Compound & Symmetry & Case & observed & Functional & Remark & Result \\
\hline
TiCr2 & Fd-3m & - & - & r²SCAN & - & net spin moment 0.00 Bohr magnetons per atom \\
Sb4Te3Se3 & Cm & - & Sb2Se1.5Te1.5 (alloy): optical gap 0.09 eV (optical properties) & HSE06 & - & calculated energy gap 0.23 eV \\
MgCd2Se3 & Imm2, no. 44 & - & - & r2SCAN+rVV10 & - & crystallographic density D_x 4.88 g/cm3; decomposition energy ΔE_d (compound minus competing phases) 9 meV/atom; cohesive energy (E_coh) 3.06 eV per atom \\
La6Sn3O2 & I4/mmm, no. 139 & (0 0 1)-oriented surface & - & r²SCAN & - & surface energy γ 0.54 J m⁻² \\
K2As & R-3m, no. 166 & - & - & r2SCAN+rVV10 & - & formation energy per atom -0.50 eV per atom \\
Fe2Al & P-3m1, no. 164 & (11-20)-oriented surface & - & r²SCAN & - & surface energy γ 2.25 J m⁻² \\
BaInBi & P3m1, no. 156 & - & - & r2SCAN+rVV10 & - & bulk modulus K 32 GPa \\
Cu2Mn3O8 & C2/m, no. 12 & - & volume 10.04 Å³/atom (diffraction) & r²SCAN & - & mean atomic volume 10.0 Å³/atom \\
Al2Te2Se & Imm2, no. 44 & (1 1 0)-oriented surface & - & the study of adsorption in HSE06 (starting from r2SCAN+rVV10's structures) & - & adsorption energy E_ads of CO calculated with the HSE06 hybrid functional -0.53 eV \\
hcp Ni & P63/mmc & interstitial F & - & r²SCAN & - & single-atom fluorine binding energy in the host -0.74 eV; effective volume of one added fluorine atom 14.1 Å^3; difference in total cell magnetic moment (with minus without one interstitial F atom) 0.99 Bohr magnetons \\
dolomite-type MgSn(BO3)2 & - & - & - & a search for surface states (r2SCAN) & may differ on a face or cut of like energy & calculated extension of empty surface states into the gap from the conduction band edge 0.51 eV; calculated energy by which filled surface states extend into the bandgap 1.06 eV; calculated total extent of surface states into the band gap 1.57 eV \\
CoNiSb6 & C2/m, no. 12 & (1 0 -1)-oriented surface, without spin polarization & - & r2SCAN+rVV10 & - & surface energy γ 0.85 J m⁻² \\